| Formula | Space group | System | Functional | Remark | Result | observed |
|---|---|---|---|---|---|---|
| YAlO3 (yttrium orthoaluminate) | R-3c | - | MS2 | - | volume 10.1 Å³ per atom | YAlO3 (P63/mmc): volume 12.34 Å³/atom (diffraction) |
| Au2In | I4/mmm | - | LAK | - | volume 21.5 Å³ per atom | - |
| Y2O3 | C2/m | on the lattice of La2O3 | HSE06@PBE | - | theoretical band gap 5.14 eV | unstrained Y2O3 (Ia-3): band gap 5.6 eV (approximate value) |
| FeRhPtAl | Pmmm | +2% uniaxial strain along [010] | PBEsol | - | lattice constant a 3.346 Å; lattice constant b 4.075 Å; lattice constant c 3.984 Å; density 11.64 g/cm³; mean distance to the nearest neighbour 2.601 Å; shortest distance from Pt to its first shell of neighbours 2.601 Å | - |
| CdZnO2 | R3m | -1.5% biaxial strain in the (10-10) plane | PET-MAD-S 1.6 (machine-learned potential) | without LO-TO splitting | highest zone-center phonon 556 cm⁻¹ | - |
| hexagonal tungsten(VI) oxide | P6/mmm | - | PBE0@PBE | - | theoretical smallest direct gap 3.594 eV | WO3 (P21/c): smallest direct gap 3.5 eV (direct optical gap, photoelectrochemical) |
| ScInAl2O6 | R3 | - | PBE | doubtful: it includes the strain energy of another functional's geometry | formation energy -2.69 eV per atom | - |
| HfTiSi2 | P21/m | - | PBE | - | shortest distance from Si to its first shell of neighbours 2.423 Å; longest distance from Si to its first shell of neighbours 2.842 Å | - |
| Hf4Ni7Ge6 | Im-3m | +1.6% uniaxial strain along [001], other dimensions held | r²SCAN | - | mean distance to the nearest neighbour 2.522 Å; shortest distance from Ge to its first shell of neighbours 2.439 Å; longest distance from Ge to its first shell of neighbours 2.514 Å | - |
| CoPd5Br2 | - | sheet | r²SCAN | - | magnetic moment 0.55 μB per atom | - |
| CdSnO2 | P4mm | - | PBE+rVV10L | - | electron effective mass 0.40 electron masses | - |
| BaPtGe | P-6m2 | on the lattice of BaPtSb | WC | - | density of states within about 0.2 eV of the Fermi level 0.907 states/eV per atom | - |
| TaW5 | Cmmm | - | SCAN | doubtful: it includes the strain energy of another functional's geometry | formation energy -0.04 eV per atom | - |
| Ca3Zr3In2C2 | P-4m2 | - | PBEsol | - | volume 20.9 Å³ per atom | - |
| SnS | - | sheet, +3% biaxial strain in its plane | LDA | - | ionization energy 4.87 eV | - |
| PtCu3As2 | P-4m2 | - | PBE | - | density of states within about 0.2 eV of the Fermi level 0.372 states/eV per atom | - |
| Co2PBr | R3m | - | PBE | - | volume 17.9 Å³ per atom | - |
| PtS2 (platinum(IV) sulfide) | - | nanosheet, +2% biaxial strain in its plane | PBEsol | - | electron affinity 4.69 eV | - |
| chalcopyrite magnesium silicon arsenide | I-42d | - | PBEsol | doubtful | mean electronic relative permittivity 10.30; long-wavelength refractive index (mean over directions) 3.209 | - |
| LiAsSe2 | R-3m | - | r²SCAN+rVV10 | - | volume 20.2 Å³ per atom | LiAsSe2 (Cc): volume 21.74 Å³/atom (100 K, diffraction) |
| Mg3Pd3As4 | P-43m | - | PBEsol | - | density 5.511 g/cm³; mean distance to the nearest neighbour 2.545 Å; lattice constant a 5.930 Å; mean distance from the Pd site to its 4 nearest neighbours 2.449 Å | - |
| TiZrC2 | P4/mmm | - | PET-MAD-S 1.6 (machine-learned potential) | - | volume 11.8 Å³ per atom | - |
| Pb3ZrTi2O9 | P4mm | -1.5% biaxial strain in the (001) plane | PBEsol | - | lattice constant a 3.894 Å; lattice constant c 13.04 Å; density 8.001 g/cm³; mean distance to the nearest neighbour 2.030 Å; shortest distance from Pb to its first shell of neighbours 2.477 Å; longest distance from Pb to its first shell of neighbours 2.803 Å | - |
| WS3 | P-421m | - | PBE+D3(BJ) | - | volume 29.9 Å³ per atom | - |
| Ta2N | P-3m1 | -2.4% uniaxial strain along [0001] | PBEsol | - | volume 13.1 Å³ per atom | - |
| rhombohedral graphite (C) | R-3m | started as C2/m | LDA | doubtful: it includes the strain energy of another functional's geometry | energy relative to the P63/mmc structure 0.20 meV/atom | - |
| Ga2CS | R3m | - | rev-vdW-DF2 | - | hole mass (harmonic mean over directions) 0.277 m_e | - |
| Na4B2O5 | C2/c | +2% biaxial strain in the (100) plane, other dimensions held | PBE+D3 | - | theoretical smallest direct gap 3.533 eV | - |
| wurtzite CdS | P63mc | - | PBEsol | - | lowest optical phonon at the zone centre (negative if imaginary) 41.79 cm⁻¹ | - |
| TiRuTe | F-43m | on the lattice of TiFeTe | GW (G₀W₀@PBE) | - | theoretical smallest direct gap 2.058 eV | - |
| VAlSe3 | R32 | - | PBEsol | - | magnetic moment 0.40 μB per atom | - |
| CaSrSn2O6 | P4/mmm | - | PBE | without LO-TO splitting | highest zone-center phonon 756 cm⁻¹ | - |